{"compound": "SnGeSi2O8", "space_group": "Pm, No. 6", "system": "uniaxially strained by +0.8% along [001]", "method": "r²SCAN", "electron effective mass [electron masses]": 0.36}
{"compound": "tetragonal ZrOS", "space_group": "P4/nmm, No. 129", "method": "r²SCAN", "volume [Å³ per atom]": 13.8, "measured": "ZrOS (P213): volume = 15.40 Å³/atom (diffraction)"}
{"compound": "YbSnWO6", "space_group": "P4mm, No. 99", "method": "PBE", "density of states within about 0.2 eV of the Fermi level [states/eV per atom]": 0.679}
{"compound": "ScAlO3", "space_group": "R3c, No. 161", "system": "biaxially strained by -1.5% in the (0001) plane", "method": "PBEsol", "lowest optical phonon at the zone centre (negative if imaginary) [cm⁻¹]": 242.8, "mean electronic relative permittivity": 4.208, "long-wavelength refractive index (mean over directions)": 2.051, "birefringence (extraordinary less ordinary index)": -0.053}
{"compound": "MoO3", "system": "2D form, +1% in-plane biaxial strain", "method": "HSE06@PBE", "electron affinity [eV]": 6.25}
{"compound": "CoNiAs2", "space_group": "P-3m1", "system": "-2.4% uniaxial strain along [11-20], other dimensions held", "method": "PBE", "mean distance to the nearest neighbour [Å]": 2.397, "shortest distance from Ni to its first shell of neighbours [Å]": 2.432, "longest distance from Ni to its first shell of neighbours [Å]": 2.508}
{"compound": "rock-salt HfN", "method": "WC", "density of states within about 0.2 eV of the Fermi level [states/eV per atom]": 0.301, "mean Fermi velocity [10⁵ m/s]": 10.98}
{"compound": "AlB3P4", "space_group": "P-43m, No. 215", "method": "MACE-MPA-0 (machine-learned potential)", "bulk modulus [GPa]": 111}
{"compound": "In2AlP2As", "space_group": "Imm2, No. 44", "method": "PBE0@PBE", "calculated smallest direct gap [eV]": 2.362}
{"compound": "In5P4Sb", "space_group": "I-4m2", "system": "-1% uniaxial strain along [100]", "method": "PBEsol", "energy relative to the unstrained cell [meV/atom]": 0.670, "uniaxial stress, positive in tension [GPa]": -0.786}
{"compound": "MoRe6Co", "space_group": "P-6m2, No. 187", "system": "biaxially strained by +2% in the (11-20) plane", "method": "MACE-MPA-0 (machine-learned potential)", "volume [Å³ per atom]": 14.9}
{"compound": "CuSe3", "space_group": "P4/mmm, No. 123", "method": "PBE+D4", "lowest optical phonon at the zone centre (negative if imaginary) [cm⁻¹]": 14.86}
{"compound": "InSbSe2Te", "space_group": "R3m, No. 160", "method": "LDA", "lowest optical phonon at the zone centre (negative if imaginary) [cm⁻¹]": 51.62}
{"compound": "YScAlInN4", "space_group": "Cm, No. 8", "system": "uniaxially strained by -2.4% along [001]", "method": "rSCAN", "electron effective mass [electron masses]": 0.46}
{"compound": "TeSeO6", "space_group": "Pmma", "method": "r²SCAN", "remark": "doubtful: it includes the strain energy of another functional's geometry", "formation energy [eV per atom]": -0.32}
{"compound": "Ni3Au3Sn2", "space_group": "R-3m, No. 166", "system": "biaxially strained by -1.5% in the (11-20) plane", "method": "PET-OMat-S (machine-learned potential)", "energy relative to the unstrained cell [meV/atom]": 2.289, "mean in-plane stress, positive in tension [GPa]": -1.504}
{"compound": "WN", "space_group": "P6_3/mmc, No. 194", "method": "PBE", "density of states within about 0.2 eV of the Fermi level [states/eV per atom]": 0.409}
{"compound": "Sr3SiSe", "space_group": "P3m1", "system": "at 2 GPa", "method": "GLLB-SC", "calculated band gap [eV]": 1.72}
{"compound": "Ga5P2As3", "space_group": "I-4m2", "system": "-1% uniaxial strain along [100]", "method": "vdW-DF-C09", "hole mass (harmonic mean over directions) [m_e]": 0.103}
{"compound": "SnGe7Si2", "space_group": "R3m, No. 160", "system": "biaxially strained by +0.75% in the (0001) plane", "method": "GFN1-xTB (tight binding)", "volume [Å³ per atom]": 24.8}
{"compound": "InGaAsBi", "space_group": "R3m, No. 160", "method": "PBEsol", "elastic constant C44 [GPa]": 19.73, "Poisson's ratio (Hill average)": 0.300, "longitudinal speed of sound in a polycrystal [km/s]": 3.440, "transverse speed of sound in a polycrystal [km/s]": 1.839, "elastic Debye temperature [K]": 197.2}
{"compound": "Zn2InGaO5", "space_group": "P6_3/mmc, No. 194", "system": "biaxially strained by +1.5% in the (0001) plane", "method": "PBEsol", "calculated smallest direct gap [eV]": 1.233, "measured": "unstrained Zn2InGaO5 (P63/mmc): band gap = 3.16 eV (powder, diffuse reflectance)"}
{"compound": "TiPt3Si3Ge", "space_group": "Pm, No. 6", "system": "uniaxially strained by -1% along [010]", "method": "PBE", "lattice constant a [Å]": 5.611, "lattice constant b [Å]": 3.593, "lattice constant c [Å]": 6.312, "density [g/cm³]": 10.31, "mean distance to the nearest neighbour [Å]": 2.466, "shortest distance from Pt to its first shell of neighbours [Å]": 2.421}
{"compound": "Li3FeN2", "space_group": "Ibam, No. 72", "system": "at a pressure of 4 GPa", "method": "MACE-MPA-0 (machine-learned potential)", "volume [Å³ per atom]": 8.9}